First-principles data

monoclinic PtPdNi2Si4 in Pm, biaxial ε∥ = +1%, (010) plane by LAK -> density of electronic states g(E) within roughly 0.2 eV on either side of the Fermi level 0.305 states/eV per atom
Cu2S in Pn-3m, -3% biaxial strain in the (001) plane by DFT (LDA) -> V/N 18.7 Å³/atom [measured: unstrained Cu2S (P43212): volume = 15.02 Å³/atom (diffraction)]
orthorhombic ordered Pb2SnS2Te0.5Se0.5 in Amm2, biaxial ε∥ = +1%, (001) plane by DFT (PBE) -> calculated Eg^dir 0.848 eV
LaTaO4 in P2/c by DFT (PBEsol) (remark: without LO-TO splitting) -> ω_max(Γ) 778 1/cm [measured: LaTaO4 (P21/c): highest zone-centre phonon = 832 cm⁻¹ (polycrystal, 97.5% dense, infrared reflectivity fit)]
trigonal ordered CdS0.5Se0.5 in P3m1, biaxial ε∥ = -1.2%, (0001) plane by DFT (PBE) -> lattice constant a 4.239 Å, unit cell dimension c 7.078 Å, crystallographic density Dx 5.063 g/cm³, average nearest-neighbor distance ⟨dNN⟩ 2.590 Å, smallest first-neighbour distance of cadmium 2.566 Å, maximum first-shell bond length around cadmium 2.683 Å
rhombohedral Ti5C2N3 in R-3m, in the Zr5C2N3 lattice by vdW-DF-C09 -> calculated Eg 0.00 eV
trigonal HfSeTe in P3m1 by PBE+D3(BJ) -> elastic stiffness coefficient c13 11.33 GPa, elastic stiffness coefficient c33 47.73 GPa, elastic stiffness coefficient c44 16.15 GPa, ν_VRH 0.201
orthorhombic CuSn4 in Ccce by DFT (PBE) -> lattice constant a 6.409 Å, b-axis lattice constant 12.05 Å, unit cell dimension c 6.396 Å, crystallographic density Dx 7.239 g/cm³, average nearest-neighbor distance ⟨dNN⟩ 2.806 Å, smallest first-neighbour distance of tin 2.806 Å
trigonal ordered W0.5Mo0.5S1.5Se0.5 in P3m1 by HSE06@PBE -> calculated Eg 1.05 eV
tetragonal ordered InP0.5As0.5 in P-4m2, biaxial ε∥ = -1%, (001) plane by DFT (LDA) -> lattice constant a 4.149 Å, unit cell dimension c 11.95 Å, crystallographic density Dx 5.418 g/cm³, average nearest-neighbor distance ⟨dNN⟩ 2.549 Å, smallest first-neighbour distance of arsenic 2.586 Å, maximum first-shell bond length around arsenic 2.586 Å
orthorhombic ordered PbZr0.5Ti0.5O3 in Pmm2, biaxial ε∥ = -0.5%, (001) plane by MACE-MPA-0 (machine-learned potential) (remark: doubtful: it relaxed to a cell whose proportions differ from the given one's by over 8%) -> lowest Γ-point phonon frequency excluding acoustic modes (imaginary reported as negative) 37.91 1/cm
monoclinic Cr3WMo2N6 in Cm, -3% uniaxial deformation along [010], cell otherwise fixed by SevenNet-l3i5 (machine-learned potential) -> elastic strain energy 11.38 meV/atom, σ_uniaxial (tensile > 0) -14.07 GPa
Cd3TeS2 in Cmc21 by Stillinger-Weber (force field) -> V/N 27.6 Å³/atom
rhombohedral Mo3Sb2 in R-3m by DFT (PBE) -> density of electronic states g(E) within roughly 0.2 eV on either side of the Fermi level 0.763 states/eV per atom
tetragonal Ba3ZrTi2O9 in P4mm, at p = 20 GPa by DFT (PBEsol) -> ΔV/V0 -9.146 %
cubic double perovskite strontium zinc tungstate, at p = 2 GPa by r2SCAN+rVV10 -> V/N 12.4 Å³/atom [measured: Sr2ZnWO6 (Fm-3m) at ambient pressure: volume = 12.59 Å³/atom (diffraction)]
Fe3Co2Ni in P2/m by DFT (PBEsol) -> density of electronic states g(E) within roughly 0.4 eV on either side of the Fermi level 0.890 states/eV per atom, spin polarisation near the Fermi level -63.22 %, highest spin moment of any atom 2.785 μ_B
rhombohedral Cd2WGeO6 in R3 by DFT (PBEsol) -> calculated Eg^dir 1.560 eV
B3 zinc(II) oxide, biaxial ε∥ = -1%, (111) plane by PBEsol+D3(BJ) -> calculated Eg^dir 0.814 eV [measured: unstrained ZnO (zinc blende, F-43m): band gap = 3.27 eV]
monoclinic Mo4Nb2N3 in C2/m by DFT (PBE) -> V/N 12.7 Å³/atom
monoclinic NbCl2Br2 in Cm, at p = 3 GPa by vdW-DF2 -> V/N 25.9 Å³/atom
Ti3Hf2C2N3 in Imm2 by MACE-MPA-0 (machine-learned potential) -> formation energy -1.47 eV per atom
CaCuAlSb2 in P3m1, -0.75% biaxial strain in the (0001) plane by DFT (PBEsol) -> V/N 25.0 Å³/atom
cubic MgLu2Ga in Fm-3m, in the MgLu2Al lattice by DFT (PBEsol) -> compression modulus 56 GPa
cubic Sc6Cr2CN in Fm-3m by DFT (r2SCAN) -> magnetic moment 1.13 Bohr magnetons per atom
orthorhombic TiNiSi4 in Amm2 by DFT (r2SCAN) -> lattice constant a 3.583 Å, b-axis lattice constant 3.534 Å, unit cell dimension c 12.54 Å, crystallographic density Dx 4.576 g/cm³, average nearest-neighbor distance ⟨dNN⟩ 2.441 Å, smallest first-neighbour distance of nickel 2.416 Å
trigonal AuGaSe2 in P3m1 by MACE-MPA-0 (machine-learned potential) -> formation energy -0.26 eV per atom
Ta4NbP5 in P-6m2 by DFT (r2SCAN) (remark: without LO-TO splitting) -> ω_max(Γ) 403 1/cm
cubic ordered ZnTe0.75Se0.25 in P-43m by DFT (r2SCAN) -> V/N 27.1 Å³/atom
tetragonal Ba2TiFeO6 in P4/mmm by DFT (PBEsol) -> elastic stiffness coefficient c13 106.1 GPa, elastic stiffness coefficient c33 287.4 GPa, elastic stiffness coefficient c44 124.0 GPa, highest spin moment of any atom 2.584 μ_B, ν_VRH 0.230, aggregate compressional wave velocity VP 6.861 km s⁻¹
tetragonal Fe2Co3Ni3 in P4mm, biaxial ε∥ = +3%, (110) plane by DFT (PBEsol) -> magnetic moment 1.50 Bohr magnetons per atom
orthorhombic ordered Ge0.25Si0.75 in Pmn21, biaxial ε∥ = +1.5%, (001) plane by DFT (PBEsol) -> lowest Γ-point phonon frequency excluding acoustic modes (imaginary reported as negative) 97.22 1/cm